DFT results

We ran DFT (PBEsol) on spherocobaltite (cobalt(II) carbonate) and found that its rigidity modulus μ of the isotropic aggregate is 57.5 GPa, its polycrystalline Young's modulus E is 150 GPa, its orientation-averaged Poisson's ratio is 0.304, its elastic stiffness coefficient c<sub>11</sub> is 246 GPa, its elastic stiffness coefficient c<sub>12</sub> is 115 GPa and its elastic stiffness coefficient c<sub>13</sub> is 78.7 GPa.
When rhombohedral Sb2Te3 (space group R-3m) is calculated with SCAN, the rigidity modulus μ of the isotropic aggregate is 11.5 GPa, the polycrystalline Young's modulus E is 27.9 GPa, the orientation-averaged Poisson's ratio is 0.215, the elastic stiffness coefficient c<sub>11</sub> is 62.6 GPa, the elastic stiffness coefficient c<sub>12</sub> is 18.2 GPa and the elastic stiffness coefficient c<sub>13</sub> is 6.5 GPa. In experiments on it, the shear modulus is 18 GPa (polycrystal, 300 K, resonant ultrasound) and the Young's modulus is 45 GPa (polycrystal, 300 K, resonant ultrasound).